| compound | space group | case | method | remark | result | lab value |
|---|---|---|---|---|---|---|
| Ti4HfN5 | Immm | 4 GPa | r²SCAN+rVV10 | - | density of states within about 0.2 eV of the Fermi energy 0.397 states/eV per atom | - |
| Sn5CdO6 | Cm | +0.75% [100] uniaxial strain | HSE06+D3(BJ) | - | calculated E_gap 0.95 eV | - |
| Ga3InTeSe3 | P3m1 | +3% biaxial strain parallel to (0001) | LDA | doubtful: the gap is so narrow that the bands may be crossed or inverted | calculated minimum direct band gap 0.085 eV | - |
| PbSb2O6-type CaSb2O6 | P-31m | +2.4% biaxial strain in the (10-10) plane | PBE | - | hole effective mass (harmonic mean over directions) 3.576 mₑ | - |
| BaHg2Si2Se7 | Pc | +2% biaxial strain in the (001) plane | PBEsol | - | lattice parameter a 7.248 Å; lattice constant b 7.714 Å; c lattice constant 14.34 Å; D_calc 5.393 g/cm³; average nearest-neighbor distance 2.423 Å; min. Hg–1NN distance 2.510 Å | - |
| h-BN | P6_3/mmc | +3% (0001) biaxial strain, out-of-plane dimension fixed | non-SCC DFTB+LJ (tight binding) | doubtful | hole effective mass (harmonic mean over directions) 1.075 mₑ | - |
| Ag2NaPS4 | I-42m | - | SevenNet-l3i5 (machine-learned potential) | - | enthalpy of formation -0.43 eV atom⁻¹ | - |
| WMo3S8 | Imm2 | +3% biaxial strain in the (010) plane, other dimensions held | PBE+D3(BJ) | - | calculated minimum direct band gap 1.132 eV | - |
| MgCd3 | Pm-3m | - | PET-MAD-S 1.6 (machine-learned potential) | - | enthalpy of formation -0.06 eV atom⁻¹ | MgCd3 (P63/mmc): formation enthalpy -20.8 kJ/mol (298 K) |
| NiPdGe2 | Pmc2_1 | - | LDA | - | lattice parameter a 3.465 Å; lattice constant b 5.947 Å; c lattice constant 5.467 Å; D_calc 9.150 g/cm³; average nearest-neighbor distance 2.368 Å | - |
| NbTi2Hf3N6 | Amm2 | - | PBEsol | - | mean atomic volume 10.7 Å^3/atom | - |
| ZrHf3O8 | P1 | - | LDA | doubtful: it includes the strain energy of another functional's geometry | enthalpy of formation -3.94 eV atom⁻¹ | - |
| HfZr4CN4 | Imm2 | +0.75% shear strain between [100] and [001] | PBEsol | - | density of states within about 0.2 eV of the Fermi energy 0.310 states/eV per atom; strain energy 0.475 meV per atom; shear stress 1.711 GPa | - |
| AlGa2N3 | P3m1 | - | HSE06@PBE | - | calculated E_gap 3.77 eV | AlGa2N3 (alloy, P63mc): band gap 4.09 eV (film, photoluminescence peak) |
| SnZrBa2O6 | P4/mmm | - | rigid-ion Morse (force field) | - | Hill shear modulus 99.10 GPa; E_VRH 248.2 GPa; elastic constant C11 325.0 GPa; elastic constant C12 88.80 GPa; elastic constant C13 90.37 GPa; elastic constant C33 315.0 GPa | - |
| GeSe | - | 2D form, biaxially strained in plane by -2% | HSEsol | doubtful: the k-points may have missed a band edge, or a crossing of bands | calculated minimum direct band gap 1.125 eV | - |
| Ge5Si11 | Pm | -1% biaxial strain in the (001) plane | r2SCAN | - | mean atomic volume 20.5 Å^3/atom | - |
| rutile SnO2 | P4_2/mnm | +2% biaxial strain parallel to (001) | PBE | - | lattice parameter a 4.929 Å; c lattice constant 3.202 Å; D_calc 6.434 g/cm³; average nearest-neighbor distance 2.091 Å; min. Sn–1NN distance 2.091 Å; first-shell Sn bond distance (max.) 2.141 Å | unstrained SnO2 (rutile type, P42/mnm): a = 4.75, c = 3.19 Å; unstrained SnO2 (rutile, P42/mnm): density 6.994 g/cm³ |
| LiNiAsO4 | I-4 | - | PBE | - | total magnetic moment per atom 0.29 μ_B/atom | - |
| 1T-NbTe2 | P-3m1 | +3% biaxial strain in the (0001) plane | vdW-DF-C09 | - | mean atomic volume 27.2 Å^3/atom | unstrained NbTe2 (C2/m): volume 26.20 Å³/atom (diffraction) |
| ZnPdSc | Cmcm | - | PBEsol | - | density of states within about 0.2 eV of the Fermi energy 0.593 states/eV per atom | - |
| spinel Fe2CoO4 | Fd-3m | - | PBE+U | - | calculated k-mesh bandgap (can be wider than the actual bandgap, values under 0.1 eV given as 0) 1.15 eV | - |
| Cr3SiO8 | Pmmm | - | PBE | - | mean atomic volume 9.3 Å^3/atom | - |
| Rb2CdSe2O6 | R-3m | - | r2SCAN | doubtful: it includes the strain energy of another functional's geometry | enthalpy of formation -1.42 eV atom⁻¹ | - |